With PBEsol, we obtain for sanmartinite (ZnWO4) (under uniaxial strain of -2.4% in the [001] direction) a volume of 10.8 Å³ per atom. In experiments on unstrained ZnWO4 (P2/c), the volume is 11.07 Å³/atom (293 K, diffraction).